Simulation summary

Ba3FeBi2O9 (P-3m1, #164), +2.25% shear strain between [11-20] and [1-100] by DFT-HSE06 => electronic density of states near the Fermi level (within about 0.4 eV) 0.061 states/eV per atom, spin polarization near the Fermi level -38.30 %, maximum atom-resolved spin moment 4.102 μB, energy difference ΔE with respect to the unstrained lattice 1.751 meV per atom, stress in shear 1.688 GPa
Li6BiSb (P4/mmm, #123) by LDA (VWN) (remark: doubtful: it includes the strain energy of another functional's geometry) => energy of mixing ΔE_mix (reference states: Li3Sb and Li3Bi, both in space group Fm-3m) 1.011 meV per atom
TaNbRu4Rh2 (P4/mmm) by PET-OMat-S (machine-learned potential) => lowest ω_opt(Γ) (< 0 if imaginary) 104.9 cm-1
LiCuGa2Se2S2 (C2, #5), -2.4% biaxial strain in the (010) plane by PET-OMat-S+D3(BJ) (machine-learned potential) (remark: without LO-TO splitting) => maximum zone-center phonon frequency (no LO-TO splitting) 461 cm-1
Nd2AuZnSi2 (P-6m2, #187) by SevenNet-0 (machine-learned potential) => lowest ω_opt(Γ) (< 0 if imaginary) 54.34 cm-1
KNaAg2C4N4 (P2/m, #10), at 2 GPa by PBE0 => mean atomic volume 18.1 Å³/atom
RbScO2 (P4/nmm, #129) by DFT-r2SCAN => a-axis lattice constant 4.021 Å, c 8.733 Å, calculated density 3.821 g/cm³, mean NN distance 2.194 Å
Al2Tl2TeSe3 (P3m1, #156) by DFT-HSE06 (remark: doubtful) => computed E_g^dir 1.538 eV
CdZn2S3 (Cmc21, #36) by DFT-HSE06 => computed band gap E_g 2.83 eV
Li3AgTe (P63/m, #176) by DFT-r2SCAN => electronic density of states near the Fermi level (within about 0.2 eV) 0.276 states/eV per atom
La3YAs4 (Cmmm, #65), on the lattice of La3YSb4 by DFT-r2SCAN => lowest ω_opt(Γ) (< 0 if imaginary) 53.22 cm-1
NbTi3Si4 (Pm) by SevenNet-l3i5 (machine-learned potential) => mean atomic volume 15.1 Å³/atom
Ag3LuBr6 (R3, #146), on the lattice of Na3LuBr6 by DFT (LDA) => computed band gap E_g 1.83 eV
HfNb3Mo2N6 (P3m1, #156) by DFT-PBEsol => elastic stiffness coefficient c33 607.8 GPa, elastic stiffness coefficient c44 104.4 GPa, Voigt-Reuss-Hill Poisson ratio ν_VRH 0.306, longitudinal acoustic velocity (polycrystalline average) 7.396 km/s, isotropic aggregate V_S 3.910 km/s, elastic-constant Debye temperature T_D 596.5 K
K2O (P42/mnm) by DFT-PBEsol (remark: doubtful) => total (electronic + ionic) dielectric constant 11.2 [measured: K2O (Fm-3m): static permittivity = 16 (at 450 MHz)]
isoferroplatinum (FePt3), +1.5% uniaxial strain along [110] by DFT-HSE06 (remark: not the ground state) => magnetic moment 1.33 μ_B/atom [measured: unstrained Fe0.25Pt0.75 (alloy, Fm-3m): saturation moment per atom = 0.94 μB (4.2 K, magnetization)]